Computed values

Task: estimate the DFT-PBEsol result for a sheet of HfMoSe2Te2.
Answer: D(E) averaged from about 0.2 eV below to about 0.2 eV above E$_{F}$ 0.579 states/eV per atom

Task: estimate the DFT-r2SCAN result for Zn$_{3}$S$_{2}$Se in No. 156 (+4.5% (0001) biaxial strain).
Answer: strain component in the direction normal to (0001) -2.589 %

Q: What does DFT-PBEsol give for PtAg$_{4}$ in No. 71?
A: The calculated electronic band gap is 0.00 eV.

Task: estimate the PBE+D3(BJ) result for PbHfN$_{2}$ in No. 156 (remark: doubtful).
Answer: enthalpy of formation -0.60 eV atom⁻¹

Task: estimate the DFT-PBEsol result for Ge$_{2}$Sc$_{2}$Se$_{2}$Te$_{3}$ in No. 8.
Answer: average nearest-neighbor distance at the 6-coordinate Sc site 2.834 angstrom

Q: What does DFT-PBE give for TiMoHf2O8 in #115 (remark: doubtful: it includes the strain energy of another functional's geometry)?
A: The enthalpy of formation is -2.76 eV atom⁻¹.

Task: estimate the MACE-MPA-0 (machine-learned potential) result for Zn$_{2}$InAl$_{3}$O$_{8}$ in No. 8.
Answer: min. optical phonon freq. at Γ (imag. as negative) 69.36 cm^-1

Task: estimate the DFT-PBE result for SnGeSi2O8 in C2 (+2.4% biaxial strain in the (100) plane).
Answer: maximum first-shell bond length around silicon 1.642 angstrom and strain component in the direction normal to (100) -1.005 %

Task: estimate the PET-OMat-S (machine-learned potential) result for KMgAs in No. 129.
Answer: average volume per atom 27.5 Å³/atom

Task: estimate the DFT (LDA) result for MoB2 in P63/mmc (remark: doubtful: it includes the strain energy of another functional's geometry).
Answer: enthalpy of formation -0.50 eV atom⁻¹
Experiment gives MoB2 (hexagonal, P6/mmm) a formation enthalpy of -96.2 kJ/mol (298 K).

Task: estimate the DFT-PBEsol result for cubic tantalum(IV) carbide.
Answer: D(E) averaged from about 0.2 eV below to about 0.2 eV above E$_{F}$ 0.315 states/eV per atom and mean carrier speed at the Fermi energy 9.572 10⁵ m/s

Q: What does PET-OMAD-S+D3(BJ) (machine-learned potential) give for zinc blende beryllium monosulfide in No. 216?
A: The enthalpy of formation is -1.19 eV atom⁻¹.
In experiments on it, the formation enthalpy is -1.21 eV/atom (298 K, thermochemical tables).

Task: estimate the BLYP+D3 result for CdBe$_{3}$Se$_{2}$Te$_{2}$ in No. 6.
Answer: average electron effective mass 0.18 m_0

Q: What does MACE-MPA-0 (machine-learned potential) give for GeZrTa2O8 in #115 (remark: without LO-TO splitting)?
A: The ω$_{max}$(Γ) is 652 cm^-1.

Q: What does DFT (LDA) give for NaBrF in No. 139?
A: The average volume per atom is 17.8 Å³/atom.

Q: What does DFT-r2SCAN give for corundum-type In2O3 in R-3c?
A: The average volume per atom is 12.8 Å³/atom.
When it is measured, the volume is 12.61 Å³/atom (diffraction).

Q: What does DFT-r2SCAN give for GaAlN2 in P3m1?
A: The enthalpy of formation is -1.18 eV atom⁻¹.

Q: What does DFT-PBE give for NaLiTe$_{2}$ in No. 194 (+1.5% (0001) biaxial strain)?
A: The D(E) averaged from about 0.2 eV below to about 0.2 eV above E$_{F}$ is 0.072 states/eV per atom, the energy relative to the unstrained structure is 2.043 meV per atom and the ⟨σ$_{∥}$⟩ (tension positive) is 0.737 GPa.

Task: estimate the DFT-r2SCAN result for TaNb$_{3}$O$_{8}$ in No. 65 ([001] axis strained uniaxially by -1%).
Answer: average volume per atom 11.8 Å³/atom

Q: What does DFT-PBEsol give for ScLuO$_{3}$ in No. 156 (+2.4% (0001) biaxial strain)?
A: The length of lattice vector a is 3.536 angstrom, the lattice constant c is 5.438 angstrom, the crystal density is 7.557 g cm⁻³, the average nearest-neighbour interatomic distance is 2.150 angstrom, the minimum distance from O to its nearest neighbors is 2.058 angstrom and the maximum first-shell bond length around oxygen is 2.811 angstrom.

Task: estimate the DFT-PBEsol result for a sheet of Bi2OSe2.
Answer: electron affinity χ 4.43 eV

Q: What does EAM (force field) give for Cu (copper) (-1% (001) biaxial strain)?
A: The energy relative to the unstrained structure is 0.856 meV per atom and the ⟨σ$_{∥}$⟩ (tension positive) is -1.202 GPa.

Task: estimate the DFT-PBE result for W$_{2}$Mn$_{3}$As$_{4}$ in No. 194.
Answer: length of lattice vector a 8.146 angstrom and lattice constant c 5.333 angstrom

Q: What does DFT-PBEsol give for LiPdGa2 in Fm-3m?
A: The average volume per atom is 14.2 Å³/atom.
Experimentally, it has a volume of 13.87 Å³/atom (diffraction).